* GeTe₂ [P2₁/c, No. 14]: r2SCAN+D4 mean surface energy of the equilibrium shape 0.24 J/m², share of the equilibrium shape on its main form of face 39 %, flatness of the equilibrium shape 2.3, elongation of the equilibrium shape 1.24, sphericity of the equilibrium shape 0.80, formation energy of a 5 nm particle 0.051 eV per atom
* Al8CO4N4 [P3]: HSE06 hybrid DFT calculated least direct gap 4.68 eV
* Mg7Zn4RuF24 [Pmmm]: r2SCAN meta-GGA shear modulus 44 GPa, Young's modulus 116 GPa
* Cd(OH)F [P6₃mc, No. 186]: r2SCAN+rVV10 volume 11.5 Å³ per atom
* Cs₃SbO [P4̄m2, No. 115], (301) slab: r2SCAN+rVV10 (remark: may be polar) surface energy 0.33 J/m²
* Ag₃InF₆ [P2₁/c, No. 14]: r2SCAN+rVV10 electron effective mass 0.45 electron masses
* orthorhombic NaTaO₃ [Pnma, No. 62]: DD-r2SCANH with spin-orbit coupling calculated band gap 4.85 eV; vs lab value: band gap 4.1 eV (orthorhombic, direct)
* Ba₃AlHO₄ [I4/mcm, No. 140]: r2SCAN+rVV10 calculated band gap 4.15 eV
* Ba₂AgGaO₄ [P4/mmm, No. 123]: HSE06 hybrid DFT calculated band gap 2.67 eV
* orthorhombic SrHfO₃ [Pnma, No. 62]: G0W0 with the Bethe-Salpeter equation (from r2SCAN) calculated optical gap by G0W0 and the Bethe-Salpeter equation 6.01 eV, energy of the lowest direct exciton by G0W0 and the Bethe-Salpeter equation 6.04 eV, calculated binding energy of the exciton that the optical gap counts 0.54 eV; vs lab value: SrHfO3 (Pnma): band gap 6.1 eV (film, spectroscopic ellipsometry)
* Ti8Ru13Ge7 [P-1]: r2SCAN meta-GGA formation energy -0.72 eV per atom
* Ca2PbZrSi2O10 [P-1], neutral O vacancy: r2SCAN meta-GGA change of the net moment by a vacancy 0.00 μB
* ZnBeTe₂ [R3m, No. 160]: HSEsol magnetic moment 0.00 μB per atom
* Na₆LiAl₃Ge₂O₁₂ [P1, No. 1]: derived from HSE06, and from the study of self-trapping (r2SCAN, with the carrier's self-interaction removed), with any spin-orbit correction calculated band gap, with any spin-orbit shift, less the depth of the self-trapped hole's level 2.03 eV
* InSb₂Se₆ [P3̄1m, No. 162]: r2SCAN+rVV10 magnetic moment 0.00 μB per atom
* RbNa₂Al₄Ti₆N₁₃ [P3m1, No. 156]: r2SCAN+rVV10 bulk modulus 175 GPa
* Hf₇N [P6₃/mmc, No. 194], (112̄2) slab: r2SCAN meta-GGA surface energy 2.12 J/m²
* Mo₇Sb₈S₁₄ [P3, No. 143]: the study of doping limits (r2SCAN+rVV10, against HSE06's band edges) p-type doping limit above the valence-band top -1.09 eV, n-type doping limit below the conduction-band bottom -0.46 eV
* ordered CuGaTe₁.₅Se₀.₅ [C2, No. 5]: DD-r2SCANH with spin-orbit coupling calculated band gap 1.08 eV
* HfRuTe [F4̄3m, No. 216], (100) slab: r2SCAN+rVV10 surface energy 1.96 J/m²
* Y₂CdGa₃Ge [Cmcm, No. 63]: r2SCAN meta-GGA volume 21.0 Å³ per atom
* Rb₃Ga₆Ge₇As₄ [F4̄3m, No. 216], (110) slab: r2SCAN+rVV10 surface energy 0.71 J/m²
* YWO₄ [Cmmm, No. 65]: HSE06 hybrid DFT magnetic moment 0.00 μB per atom
* KBiS₂ [Fd3̄m, No. 227]: r2SCAN+rVV10 formation energy -0.93 eV per atom
* Na2Ti4Nb5N11 [P-6m2]: r2SCAN meta-GGA calculated band gap 0.00 eV
* NiInAlBr₆ [P2₁/m, No. 11]: r2SCAN meta-GGA formation energy -0.95 eV per atom
* Cu₃Cd₂In₃Si₄S₁₆ [P4̄, No. 81]: the study of doping limits (r2SCAN, against HSE06's band edges) p-type doping limit above the valence-band top 0.75 eV, n-type doping limit below the conduction-band bottom 1.01 eV, lower doping limit 0.75 eV
* ordered InAs₀.₂₅P₀.₇₅ [P4̄3m, No. 215]: r2SCAN+rVV10 volume 26.1 Å³ per atom
* Sn₂(AsO₄)(PO₄)(OH)₂·2H₂O [P1, No. 1]: r2SCAN meta-GGA density 3.98 g/cm³, energy above competing phases 31 meV/atom, cohesive energy 4.28 eV/atom
* EuAl₄ [I4/mmm, No. 139]: r2SCAN meta-GGA shear modulus 33 GPa, Young's modulus 83 GPa
* Hg4Hf5N4 [R-3m], (0001) surface: r2SCAN meta-GGA (remark: on (0001), next to Hg) energy of H2's fragments side by side in r2SCAN 1.45 eV
* AgScS₂ [Pnma, No. 62]: r2SCAN meta-GGA bulk modulus 67 GPa